Computed values

## 3C-SiC (F4̄3m, #216), uniaxial [001] strain of -1.5%
SCAN results
atomic volume: 10.2 Å³ per atom
experimental value: unstrained SiC (F-43m): volume 10.35 Å³/atom (diffraction)

## Ge3N4 (P31c), -1.5% uniaxial strain along [1-100]
PBEsol results
energy relative to the unstrained structure: 2.133 meV/atom
applied uniaxial stress (σ > 0 for tension): -3.493 GPa

## trigonal CoAuAl₃ (P3m1, #156)
LDA results
enthalpy of formation: -0.54 eV/atom

## double perovskite Ba₂FeWO₆ (Fm3̄m, #225)
r2SCAN+rVV10 results
magnetic moment: 0.40 μ_B/atom

## rhombohedral ordered Si₀.₅Ge₀.₂₅Sn₀.₂₅ (R3m, #160)
PW91 results
N(E) within ~0.2 eV of EF: 0.056 states/eV per atom

## rhombohedral ordered PbSe₀.₅Te₀.₅ (R3̄m, #166)
PBEsol results
atomic volume: 30.7 Å³ per atom

## cubic Na₂LiAlH₆ (Fm3̄m, #225)
HSE06@PBE results
computed band gap Eg: 3.74 eV

## InScN2 (P3m1)
LDA results
remark: doubtful
direction-averaged hole mass mh (harmonic mean): 0.627 mₑ